| crystal | space group | system | theory | remark | calculated band gap [eV] | experimental value |
|---|---|---|---|---|---|---|
| Cu2ZrSe3 | C2/m | - | HSE06 hybrid DFT | - | 1.06 | - |
| FeSc7W12O48 | P1 | - | HSE06 hybrid DFT | - | 4.37 | - |
| Na2AuSb | Cmcm | - | r2SCAN+rVV10 | - | 0.50 | - |
| Bi7V24AsO72 | C2 | - | HSE06 hybrid DFT | - | 3.80 | - |
| BaTi2O5 (barium dititanate) | #5 | - | HSE06 hybrid DFT | - | 3.80 | optical gap 3.4 eV (roughly, at an unstated temperature, from the optical absorption edge, on a single crystal) |
| Cu4TiTe4 | #121 | - | HSE06 hybrid DFT | - | 1.57 | - |
| Mg2SnGeP4 | I-4 | - | r2SCANh | - | 2.35 | - |
| CdSiAsP | #9 | - | HSE06 hybrid DFT | - | 1.83 | - |
| GeAs (germanium arsenide) | #12 | - | vdW-DF-cx | - | 0.18 | band gap 0.8 eV (monoclinic layered, single crystal, 77 K, scanning tunnelling spectroscopy) |
| wurtzite MgTe | P63mc | - | r2SCAN meta-GGA | - | 3.16 | band gap 3.49 eV (β, wurtzite, direct) |
| Na3SbSe3 | #198 | - | HSE06 hybrid DFT | - | 2.71 | - |
| CaSn2O3 | #54 | - | HSE06 hybrid DFT | - | 2.61 | - |
| GeNbTe6 | C2/m | - | r2SCAN+D4 | - | 0.00 | - |
| LaPd2Cu | #62 | - | r2SCAN meta-GGA | - | 0.00 | - |
| PbGeS2 | #26 | - | HSE06+D3 | - | 1.47 | - |
| Ti8O13 | R-3 | - | r2SCANh | - | 0.67 | - |
| Na4Ti5O12 | #147 | - | HSE06 hybrid DFT | - | 4.21 | - |
| Ag2HgGeO4 | #42 | - | HSE06 hybrid DFT | - | 0.87 | - |
| AsTe2 | #5 | - | optB86b-vdW | - | 0.00 | - |
| rock-salt ThC | Fm-3m | - | r2SCAN meta-GGA | - | 0.00 | band gap 0 eV (a metal, no gap) |
| KCa26O27 | #225 | - | r2SCAN meta-GGA | - | 0.00 | - |
| RbTbTe2 | #166 | - | r2SCAN+rVV10 | 4f levels left out | 1.56 | - |
| Zn2NCl | #33 | start: r²SCAN | GW (G₀W₀@r2SCAN) | - | 4.00 | band gap 3.21 eV |
| NaBi5Ta4O18 | #8 | - | HSE06 hybrid DFT | - | 4.12 | - |